Q: What does r²SCAN+rVV10 give for FrGdCdTe3 (Cmcm)?
A: The volume is 38 Å³ per atom.

In the lab, BaCaSn3 (Cmce) shows a volume of 32.46 Å³/atom (293 K, diffraction).
Task: estimate the r²SCAN result for BaCaSn3 (Cmce, orthorhombic).
Answer: volume 33 Å³ per atom

Q: What does r²SCAN+rVV10 give for YbBiBr6 (R3)?
A: The volume is 34 Å³ per atom.

Q: What does r²SCAN give for ScIrH3 (Cmcm, orthorhombic)?
A: The volume is 9 Å³ per atom.

Task: estimate the r²SCAN result for CaMg4Pd5 (P4/mmm, tetragonal).
Answer: volume 17 Å³ per atom

Q: What does r²SCAN give for Ba2EuPaO6 (P21/c, monoclinic)?
A: The volume is 17 Å³ per atom.

Q: What does r²SCAN+rVV10 give for C8H5F6NO4S2 (Fdd2)?
A: The volume is 12 Å³ per atom.

Q: What does r²SCAN+rVV10 give for LiUBr2Cl4 (C2, monoclinic)?
A: The volume is 28 Å³ per atom.

Task: estimate the r²SCAN result for HfWMn2 (Fm-3m, cubic).
Answer: volume 14 Å³ per atom

Task: estimate the r²SCAN result for Nb5B2As (I4/mcm, tetragonal).
Answer: volume 14 Å³ per atom

Task: estimate the r²SCAN result for SrPt5As2 (Immm, orthorhombic).
Answer: volume 18 Å³ per atom

Task: estimate the r²SCAN+U result for MnFeF4 (Pnc2).
Answer: volume 13 Å³ per atom

Q: What does r²SCAN give for GdIrH6 (R-3m)?
A: The volume is 9 Å³ per atom.

Task: estimate the r²SCAN result for PuHS (P-6m2, hexagonal).
Answer: volume 16 Å³ per atom

Task: estimate the r²SCAN result for Y2IrGa3 (Cm, monoclinic).
Answer: volume 20 Å³ per atom

Task: estimate the r²SCAN result for Y6Co2Ag (Immm, orthorhombic).
Answer: volume 25 Å³ per atom

Q: What does r²SCAN give for La6Ir3P (P21/m)?
A: The volume is 29 Å³ per atom.

Q: What does r²SCAN give for Sc3HfNi8 (R3m, rhombohedral)?
A: The volume is 13 Å³ per atom.

Task: estimate the r²SCAN result for NiPdCuSb (F-43m).
Answer: volume 14 Å³ per atom

Q: What does r²SCAN+U give for Ca4Ni5Te3O18 (C2/c, monoclinic)?
A: The volume is 12 Å³ per atom.

Q: What does r²SCAN give for Ba6RhAu3 (P21/c)?
A: The volume is 40 Å³ per atom.

Q: What does r²SCAN+U+rVV10 give for CuFe2Cl8 (C2/m, monoclinic)?
A: The volume is 25 Å³ per atom.

Q: What does r²SCAN give for CaNiRhAs2 (I-4m2, tetragonal)?
A: The volume is 17 Å³ per atom.

Q: What does r²SCAN+U give for Cs3K2PuF9 (P-3m1)?
A: The volume is 23 Å³ per atom.